crystal & space group & case & method & remark & result & experiment \\
\hline
MoWSi4 & Cmmm, No. 65 & neutral V_Si defect (next to 3 Mo, 5 Si and 2 W), 36-atom supercell, elemental reference states & PET-OMat-S (machine-learned potential) & - & formation energy 2.13 eV & - \\
rock-salt HfC & Fm-3m & (001) surface, 16.1 Å film & PBEsol & - & surface energy 1.96 J/m² & HfC (phase not stated): mean surface energy 1.825 J/m² (1773 K, multiphase equilibrium) \\
MgCdSSe(11-20) & P3m1, No. 156 & 8.3 Å thick layer & PBEsol & - & calculated band gap 2.30 eV & - \\
TiSiN2O(010) & Cc, No. 9 & 11.6 Å thick layer & r2SCAN & doubtful: it includes the strain energy of another functional's geometry & surface energy 1.66 J/m² & - \\
carbon & - & N_C defect in a sheet, 1 out of 32 & LDA & doubtful & net spin moment of the cell 0.445 μB; largest spin moment on one atom 0.029 μB & - \\
Sb2S3 & - & Cd substituting for Sb (5-fold site) in a sheet, 8.33% Cd & PBE & - & work function 5.58 eV & - \\
C16 Zr2Ni & I4/mcm & - & PBE & - & formation energy -0.34 eV per atom & formation enthalpy -93.5 kJ/mol (by direct synthesis calorimetry) \\
Fe3Co2Ni & P4/mmm & - & PBEsol & - & density of states within about 0.2 eV of the Fermi level 1.046 states/eV per atom; spin polarisation near the Fermi level -71.27 %; largest spin moment on one atom 2.778 μB & - \\